DFT results

r2SCAN+rVV10 gives ZrNiCuAl (space group P-3m1) a density of states within about 0.2 eV of the Fermi level of 0.476 states/eV per atom.

DFT-LDA gives Bi1 K2 S4 Y1 (space group P2/m) a volume of 25.1 Å³/atom.

GGA-PBEsol gives SnGeSi4 (space group P3m1) a volume of 22.6 Å³/atom.

optB88-vdW gives Cs3 Rb5 S4 (space group Pm) a formation energy of -1.22 eV/atom.

As measured, In2 S3 (R-3c) at ambient pressure has a volume of 21.83 Å³/atom (diffraction). HSE gives In2 S3 (space group R-3c) (at 4 gigapascals) a volume of 21.2 Å³/atom.

GGA-PBEsol gives Bi1 K3 O9 Ta2 (space group P-3m1) a calculated band gap of 1.48 eV.

HSE predicts that RuAl2 (space group Fddd) (at 3 GPa) has a calculated smallest direct gap of 1.786 eV.

rVV10 predicts that S4 V1 Zr1 (space group P2/m) has a density of 3.672 g/cm³, a mean distance to the nearest neighbour of 2.452 Å, a lattice constant a of 5.728 Å, a lattice constant b of 3.506 Å, a lattice constant c of 6.089 Å and a β of the conventional cell of 90.22 °.

GGA-PBEsol predicts that MnFe2Ga3 (space group Cmmm) has a density of states within about 0.4 eV of the Fermi level of 0.666 states/eV per atom, a shear modulus (Hill average) of 68.69 GPa, a Young's modulus (Hill average) of 178.1 GPa, a largest spin moment on one atom of 2.578 μB, a Poisson's ratio (Hill average) of 0.296 and a longitudinal speed of sound in a polycrystal of 5.332 km/s.

PET-OMAD-S (machine-learned potential) gives Ag3 Te2 (space group P-3m1) (remark: without LO-TO splitting) a highest zone-center phonon of 127 cm-1.

PET-OMat-S (machine-learned potential) predicts that C4 Ge1 Pb5 (space group I-4m2) ((001) plane strained biaxially by +0.5%) (remark: without LO-TO splitting) has a highest zone-center phonon of 486 cm-1.

DD-RSH-CAM gives Cd2 S3 Se3 Zn4 (space group P3m1) ((10-10) plane strained biaxially by +1%, remaining dimensions unchanged) a calculated smallest direct gap of 2.126 eV.